First-principles data

Q: What does hybrid DFT (HSE06) give for Ti2NiPd (space group P4mm)?
A: The volume is 14.5 Å³ per atom.

Task: estimate the MS2 result for scandium orthoaluminate (space group Pm-3m, cubic).
Answer: volume 9.5 Å³ per atom
As measured, ScAlO3 (Pnma) has a volume of 9.30 Å³/atom (293 K, diffraction).

Q: What does PET-OMAD-S (machine-learned potential) give for Si5C3Ge2 (space group I-4m2)?
A: The volume is 13.9 Å³ per atom.

Task: estimate the DFT (PBEsol) result for In1 Y1 (space group Cmcm, orthorhombic).
Answer: volume 26.6 Å³ per atom
As measured, In1 Y1 (Pm-3m) has a volume of 27.65 Å³/atom (diffraction).

Task: estimate the r2SCAN+rVV10 result for Bi1 Te1 V1 (space group Pmn21, orthorhombic) (remark: not the ground state).
Answer: volume 25.9 Å³ per atom

Q: What does DFT-LDA give for CsRbV2N4 (space group F-43m)?
A: The volume is 17.3 Å³ per atom.

Q: What does optB88-vdW give for Ga1 Ni1 Ru1 Zr1 (space group F-43m, cubic)?
A: The volume is 15.1 Å³ per atom.

Q: What does B3LYP give for barium zinc oxide (space group Cmcm, orthorhombic) (at 8 GPa)?
A: The volume is 15.0 Å³ per atom.
Experimentally, BaZnO2 (P3121) at ambient pressure has a volume of 16.84 Å³/atom (diffraction).

Task: estimate the HISS+SOC result for BaFe2PAs (space group Fmm2).
Answer: volume 18.2 Å³ per atom

Q: What does DFT (PBEsol) give for Ag1 Li3 Te1 (space group P63/m, hexagonal)?
A: The volume is 21.7 Å³ per atom.

Q: What does hybrid DFT (HSE06) give for Ag1 Cd1 H6 Ir1 (space group F-43m, cubic)?
A: The volume is 9.3 Å³ per atom.

Task: estimate the MACE-MPA-0 (machine-learned potential) result for ScNb2Mn3 (space group P4/mmm) (at 2 GPa).
Answer: volume 14.8 Å³ per atom

Task: estimate the DFT (r2SCAN) result for O3 Pt1 Sr1 (space group Imma, orthorhombic) (under biaxial strain of +1% in the (100) plane).
Answer: volume 12.7 Å³ per atom

Task: estimate the r2SCAN+SOC result for B4 Sc1 V1 (space group Immm, orthorhombic).
Answer: volume 8.8 Å³ per atom

Q: What does PBEsol+D3(BJ) give for Hg4 Pb1 S4 Se1 (space group R3m, rhombohedral)?
A: The volume is 27.3 Å³ per atom.

Q: What does DFT (r2SCAN) give for Al1 H1 P1 Rb1 (space group P63mc, hexagonal) (under biaxial strain of -3% in the (0001) plane)?
A: The volume is 20.9 Å³ per atom.

Task: estimate the DFT (PBEsol) result for Sc1 Sr1 Te4 Y1 (space group P2/m, monoclinic) (under biaxial strain of +2.4% in the (001) plane).
Answer: volume 35.4 Å³ per atom

Q: What does PET-MAD-S 1.6 (machine-learned potential) give for molybdenum dinitride (space group P-6m2, hexagonal) (under biaxial strain of -3% in the (0001) plane)?
A: The volume is 8.8 Å³ per atom.

Q: What does optB88-vdW give for Na1 P2 Rb1 Zn2 (space group P4mm, tetragonal)?
A: The volume is 22.8 Å³ per atom.

Q: What does vdW-DF-cx give for Co1 Mo2 P1 (space group Amm2, orthorhombic)?
A: The volume is 13.1 Å³ per atom.

Task: estimate the DFT (PBEsol) result for Pt1 Ta2 (space group I4/mmm, tetragonal).
Answer: volume 16.6 Å³ per atom

Q: What does DFT (r2SCAN) give for Bi1 Lu1 O3 (space group R-3, rhombohedral)?
A: The volume is 14.9 Å³ per atom.

Q: What does r2SCAN+D3(BJ)-ATM give for Ra1 Se3 Sr2 (space group P-3m1, trigonal)?
A: The volume is 33.3 Å³ per atom.

Task: estimate the PET-OMat-S (machine-learned potential) result for Hf2SnGeO8 (space group Cmm2).
Answer: volume 11.9 Å³ per atom